Crystal & Symmetry & Case & Method & Remark & Result & experiment \\
\hline
HfV & No. 221 & - & vdW-DF-cx & not the ground state & average DOS within approximately ±0.2 eV of the Fermi level 1.539 states/eV per atom; avg. Fermi velocity v_F 3.125 10⁵ m/s; near-E_F spin polarization -20.60 %; max. atomic spin moment m_s 1.576 μB & - \\
ordered Ta1.5Nb1.5Si & No. 155 & - & DFT-LDA & - & average DOS within approximately ±0.2 eV of the Fermi level 1.154 states/eV per atom & - \\
WAg & Pm-3m & - & SCAN & - & average DOS within approximately ±0.2 eV of the Fermi level 1.139 states/eV per atom; avg. Fermi velocity v_F 3.995 10⁵ m/s & - \\
tetragonal bismuth oxychloride & - & uniaxial strain ∥ [001]: +2% & HSE06@PBE & - & calculated bandgap 3.62 eV & unstrained BiOCl (P4/nmm): band gap 3.4 eV \\
lead & No. 229 & - & PET-OMat-S (machine-learned potential) & - & cell volume per atom 31.6 Å3/atom & Pb (Fm-3m): volume 30.33 Å³/atom (diffraction) \\
Sn3Si5 & P-43m & - & HSE03 & - & calculated minimum vertical band gap 0.999 eV & - \\
SbCl3 & R-3 & - & PBE+D3(BJ) & - & lowest optical-branch frequency at the BZ center (negative for an imaginary mode) 46.66 1/cm; mean electronic dielectric constant ε_∞ 3.537; n_∞ (orientational average) 1.881; linear birefringence (e-ray index minus o-ray index) -0.252 & - \\
Ba3SrNb2O9 & No. 194 & -2.25% (0001) biaxial strain, out-of-plane dimension fixed & PET-OMat-S+D3(BJ) (machine-learned potential) & - & strain energy per atom 12.01 meV/atom; ⟨σ_∥⟩ (tension positive) -5.303 GPa & - \\